Computed values

[DD-r2SCANH] Ga8 S1 Se4 Te3 (space group Pm), neutral sulfur antisite on the tellurium site (site 2 of 3), 32-atom host supercell: calculated largest energy gap near the Fermi level = 1.759 eV, calculated energy of the lowest unoccupied state relative to the highest occupied state = 1.759 eV
[HSE12s] Au1 Cu1 Ga2 O4 (space group P-6m2): calculated largest energy gap near the Fermi level = 1.764 eV, calculated energy of the lowest unoccupied state relative to the highest occupied state = 1.764 eV
[r2SCAN0] MnSb2Te4 (manganese antimony telluride) (space group P-1), indium-for-manganese substitution (site 2 of 2), 1 out of 4 (remark: not the ground state; doubtful: the moment doesn't fit the electron count, so bands are partly filled on this k-mesh): calculated largest energy gap near the Fermi level = 0.430 eV, calculated energy of the lowest unoccupied state relative to the highest occupied state = 0.000 eV, total spin moment ms of the cell = 15 μ_B, highest spin moment of any atom = 4.706 μ_B
[HSE06] Ag3 K1 Na2 P2 (space group R-3m), neutral hydrogen in an interstitial position, 32-atom host supercell: calculated largest energy gap near the Fermi level = 0.896 eV, calculated energy of the lowest unoccupied state relative to the highest occupied state = 0.000 eV
[PBEsol] Pt2 S1 Te3, neutral platinum vacancy defect (next to 1 S and 5 Te) in a sheet, 36-atom host supercell (remark: doubtful: the cell, or its vacuum, may be too small for this result): calculated largest energy gap near the Fermi level = 0.564 eV, calculated energy of the lowest unoccupied state relative to the highest occupied state = 0.564 eV
[HSE06] SrHfO3 (strontium hafnium oxide) (space group Pnma): calculated largest energy gap near the Fermi level = 5.860 eV, calculated energy of the lowest unoccupied state relative to the highest occupied state = 5.860 eV; vs expt.: SrHfO3 (Pnma): band gap = 6.1 eV (film, spectroscopic ellipsometry)
[DD-RSH-CAM] CdSnGe2O7 (space group Imma), neutral O vacancy (site 1 of 4), 44-atom cell: calculated largest energy gap near the Fermi level = 2.392 eV, calculated energy of the lowest unoccupied state relative to the highest occupied state = 2.392 eV
[HSE06] Li2O (space group Fm-3m), Zr substituting for Li, 1 in 32: calculated largest energy gap near the Fermi level = 4.482 eV, calculated energy of the lowest unoccupied state relative to the highest occupied state = 0.000 eV; vs expt.: undoped Li2O (Fm-3m): band gap = 8.0 eV (single crystal)
[r2SCANh] Au1 Cl6 Cs2 Cu1 (space group I4/mmm), selenium-for-chlorine substitution (next to 1 Au), 1 out of 18: calculated largest energy gap near the Fermi level = 1.585 eV, calculated energy of the lowest unoccupied state relative to the highest occupied state = 0.511 eV, total spin moment ms of the cell = 1 μ_B, highest spin moment of any atom = 0.574 μ_B
[HSE06] SrAg2SnS3Se (space group P1), V substituting for Sn, 1 in 4 (remark: doubtful): calculated largest energy gap near the Fermi level = 0.778 eV
[r2SCAN+D3(BJ)] Mg1 O6 Sn4 Zn1, neutral zinc antisite on the tin site (site 2 of 4) in a sheet, 36-atom host supercell: calculated largest energy gap near the Fermi level = 2.668 eV, calculated energy of the lowest unoccupied state relative to the highest occupied state = 2.668 eV
[HSE06] Th3P4-type Th3Sb4, neutral antimony vacancy defect, 28-atom host supercell: calculated largest energy gap near the Fermi level = 0.308 eV, calculated energy of the lowest unoccupied state relative to the highest occupied state = 0.000 eV
[r2SCAN] Sr2SnO4 (distrontium stannate) (space group Cmce), tantalum-for-tin substitution, 1 out of 4: calculated largest energy gap near the Fermi level = 3.675 eV, calculated energy of the lowest unoccupied state relative to the highest occupied state = 0.000 eV; vs expt.: undoped Sr2SnO4 (Cmce): optical gap = 4.6 eV (roughly, at an unstated temperature, by optical absorption)
[PBEsol] Cd2Zn3SSe4 (space group R3m), Mg substituting for Cd (next to 3 S and 1 Se), 1 in 8: calculated largest energy gap near the Fermi level = 0.809 eV, calculated energy of the lowest unoccupied state relative to the highest occupied state = 0.809 eV
[r2SCAN+rVV10] Cl1 O3 Pb1 V1 (space group Pnma), neutral oxygen vacancy defect (2-fold site), 48-atom host supercell: calculated largest energy gap near the Fermi level = 1.532 eV, calculated energy of the lowest unoccupied state relative to the highest occupied state = 0.348 eV; vs expt.: undoped Cl1 O3 Pb1 V1 (Pnma): band gap = 2.25 eV (powder, diffuse reflectance)
[r2SCANh] Ga4 S1 Se3 (space group P-6m2), neutral selenium vacancy defect (site 1 of 3), 48-atom host supercell: calculated largest energy gap near the Fermi level = 1.076 eV, calculated energy of the lowest unoccupied state relative to the highest occupied state = 1.076 eV
[evGW@r2SCAN] Cd3ZnSSe3 (space group Pm): calculated largest energy gap near the Fermi level = 1.579 eV, calculated energy of the lowest unoccupied state relative to the highest occupied state = 1.579 eV
[HSE06] Li2 Sc1 Se4 Y1 (space group P2/m), lead-for-scandium substitution, 1 out of 4: calculated largest energy gap near the Fermi level = 1.727 eV, calculated energy of the lowest unoccupied state relative to the highest occupied state = 0.000 eV
[RS-DDH] Ge1 Pd1 Se3 (space group C2/m): calculated largest energy gap near the Fermi level = 1.490 eV, calculated energy of the lowest unoccupied state relative to the highest occupied state = 1.490 eV
[HSE06] Cs3 F6 Ga1 (space group R-3), chlorine-for-fluorine substitution, 1 out of 24: calculated largest energy gap near the Fermi level = 6.919 eV, calculated energy of the lowest unoccupied state relative to the highest occupied state = 6.919 eV
[HSE06] Se1 Te1 W1 (space group Pmmn), arsenic-for-selenium substitution, 1 out of 8: calculated largest energy gap near the Fermi level = 0.678 eV, calculated energy of the lowest unoccupied state relative to the highest occupied state = 0.000 eV
[WC] Br1 Cs1 I1 Rb1 (space group P4/mmm), sulfur-for-bromine substitution, 1 out of 8: calculated largest energy gap near the Fermi level = 2.858 eV, calculated energy of the lowest unoccupied state relative to the highest occupied state = 0.342 eV
[HSE06] Ge3 Sn1 Te4 (space group R3m): calculated largest energy gap near the Fermi level = 0.334 eV, calculated energy of the lowest unoccupied state relative to the highest occupied state = 0.334 eV
[HSE06] zinc-blende SiGe (space group F-43m), V substituting for Si, 1 in 27: calculated largest energy gap near the Fermi level = 0.889 eV; vs expt.: Si0.5Ge0.5 (alloy, amorphous): optical gap = 1.45 eV (film, hydrogenated a-Si,Ge:H, about 50 at.% Ge, glow discharge, Tauc plot)